First-principles data

| Crystal | Symmetry | Case | Theory | Remark | Result | measured |
|---|---|---|---|---|---|---|
| antiperovskite Na₃OI | - | +1.2% biaxial strain in the (001) plane | DFT-LDA | - | strain energy Es 1.362 meV/atom; average in-plane normal stress (+ tensile, − compressive) 0.909 GPa | - |
| NaBi | P4/mmm | at 1.5 GPa | r²SCAN | - | density of states within about 0.2 eV of the Fermi energy 0.325 states/eV per atom; avg. Fermi velocity vF 11.82 10⁵ m/s | - |
| Bi4 Ge1 Sn1 Te8 | - | freestanding sheet, +3% uniaxial strain in its plane, at right angles to a shortest lattice vector | GGA-PBE | - | a-axis length 4.386 Å; b-axis lattice constant 7.893 Å; avg. NN distance rNN 3.079 Å; vertical distance between the top and bottom atoms 11.08 Å; minimum first-shell coordination distance d_min of Bi 3.068 Å; maximum first-shell bond length around bismuth 3.375 Å | - |
| CrRh3Pb3Sn2 | Fmmm | - | GGA-PBE | - | ΔHf -0.11 eV atom⁻¹ | - |
| cubic PbTiO3 | Pm-3m | started as Pm-3m | SevenNet-l3i5 (machine-learned potential) | - | relative energy E_rel (reference: P4mm structure) 42.33 meV/atom | - |
| orthorhombic As1 Hg1 I2 N1 | Amm2 | at 3 GPa | vdW-DF-cx | - | computed band gap 0.79 eV | - |
| monoclinic Cr1 Mo2 N4 Ti1 | P2/m | - | GGA-PBEsol | - | density of states within about 0.4 eV of the Fermi energy 0.548 states/eV per atom; maximum site-projected spin moment 2.534 μ_B | - |
| tetragonal O4 Ti1 V1 | I-4m2 | -0.5% uniaxial strain along [001] | GGA-PBE | - | mean lateral strain ε_lat 0.140 % | - |
| cubic Cr2 O4 Zn1 | Fd-3m | - | MACE-MPA-0 (machine-learned potential) | not the ground state | V/N 10.8 Å^3/atom | volume = 10.32 Å³/atom (298 K, diffraction) |
| TaMoSe4 | - | sheet | GGA-PBEsol | - | WF 5.47 eV | - |
| orthorhombic Co1 O3 Tb1 | Pnma | - | PBE+U | - | ΔHf -2.65 eV atom⁻¹ | - |
| trigonal Ge1 S4 Se4 Sn2 Zr1 | P3m1 | - | rev-vdW-DF2 | - | crystal density 4.934 g/cm^3; avg. NN distance rNN 2.626 Å; a-axis length 3.703 Å; lattice parameter c 23.96 Å; average distance from the Ge site to its 6 nearest neighbors 2.522 Å | - |
| tetragonal Al4 As1 P2 Sb1 | P-42m | - | SCAN | - | computed band gap 0.86 eV | - |
| orthorhombic Os1 Se1 Te1 | Pmn2₁ | - | HSE06@PBE | - | computed band gap 1.18 eV | - |
| orthorhombic Ge1 O2 Sn1 | Cmc2₁ | at 4 GPa | HSE06@PBE | - | computed band gap 1.96 eV | - |
| rhombohedral Cd2 S1 Se1 | R3m | - | r²SCAN | - | bulk modulus K 56 GPa | - |